First-principles data

formula	symmetry	method	remark	ΔHf [eV atom⁻¹]	observed
Fe3NiC4	Cm	DFT-PBE	-	0.5	-
In2B3N4P	R3m	DFT (LDA)	doubtful: it includes the strain energy of another functional's geometry	-0.4	-
Ag-Ni-Sn compound Ag₅NiSn₂	Pmm2	MACE-MPA-0 (machine-learned potential)	-	0.0	-
Sr2TiZrO6	P4/mcc	DFT-PBEsol	-	-3.3	-
MoWSSe3	P3m1	DFT-PBE	doubtful: it includes the strain energy of another functional's geometry	-0.7	-
ordered ReS₁.₅Se₀.₅	P3̄m1	PET-OMat-S (machine-learned potential)	doubtful: it includes the strain energy of another functional's geometry	-0.2	-
InGa₅P₂As₄	Pm	DFT (LDA)	doubtful: it includes the strain energy of another functional's geometry	-0.3	-
zirconium orthosilicate	P2	SevenNet-0+D3(BJ) (machine-learned potential)	-	-3.0	ZrSiO4 (zircon, I41/amd): formation enthalpy -486 kcal/mol (298 K)
Au-Ga-Pb compound Au₄GaPb	R3	DFT-r2SCAN	doubtful: it includes the strain energy of another functional's geometry	0.0	-
zirconium molybdenum nitride ZrMoN₂	P3̄m1	DFT-PBE	-	-0.8	-
ice VIII (water)	-	PBE+D4	doubtful: it includes the strain energy of another functional's geometry	-1.0	H2O (ice I (hexagonal), P63/mmc): formation enthalpy -292.72 kJ/mol, or -1.0113 eV/atom (273 K)
Bi₂Se₂Te	I4̄m2	SevenNet-0 (machine-learned potential)	-	-0.1	Bi2Se2Te (R-3m): formation enthalpy -128 kJ/mol
Pt₂Ni₆GeSi₃	Pm	vdW-DF-C09	doubtful: it includes the strain energy of another functional's geometry	-0.5	-
Hf₃V₂S₂Se₈	P3m1	PBE+D3(BJ)	-	-1.1	-
SrPbSn2O6	I4mm	MACE-MPA-0 (machine-learned potential)	-	-1.9	-
SnTa₂CGe₂	I4̄m2	DFT-PBEsol	-	0.3	-
tantalum tungsten nitride Ta₄WN₅	P6̄m2	DFT-r2SCAN	-	-1.1	-
yttrium scandium indium nitride YSc₂InN₄	I4/mmm	revPBE	-	-1.1	-
Au₂PbCO	Amm2	DFT-PBEsol	-	0.4	-
Ta7Mn3B8	P6/mmm	DFT-PBE	-	-0.7	-
Pd₂Co₂GeSi₃	Pm	r²SCAN+rVV10	doubtful: it includes the strain energy of another functional's geometry	-0.4	-
Hf2Ti2VN5	C2/m	LAK	doubtful: it includes the strain energy of another functional's geometry	-1.7	-
ordered Hf₀.₂₅Zr₀.₇₅O₂	P4̄m2	DFT-r2SCAN	-	-3.7	-
InAl5Sb6	P31m	MACE-MPA-0+D3(BJ) (machine-learned potential)	-	-0.1	-
Pd-Pt-Ni compound PdPt₂Ni₉	Cmmm	PET-OMat-S (machine-learned potential)	-	0.0	-
CsCl-type MnHg	Pm-3m	DFT (LDA)	doubtful: it includes the strain energy of another functional's geometry	0.5	formation enthalpy -1 kcal/mol, or -0.0217 eV/atom
Mg2SSe	Ima2	DFT (LDA)	-	-1.4	-
Cu₂SiO₄	I4₁/amd	DFT-PBEsol	-	-1.4	-
C14 ZrMn2	P63/mmc	SevenNet-l3i5 (machine-learned potential)	-	-0.2	formation enthalpy -66.6 kJ/mol, or -0.2301 eV/atom (high-temperature drop calorimetry)
dimanganese phosphide	P6̄2m	AM05	doubtful: it includes the strain energy of another functional's geometry	-0.6	-
Cd4Bi6ICl	C2	PW91	doubtful: it includes the strain energy of another functional's geometry	-0.2	-
MnSe₂O₆	P2₁/c	DFT-r2SCAN	doubtful: it includes the strain energy of another functional's geometry	-1.2	-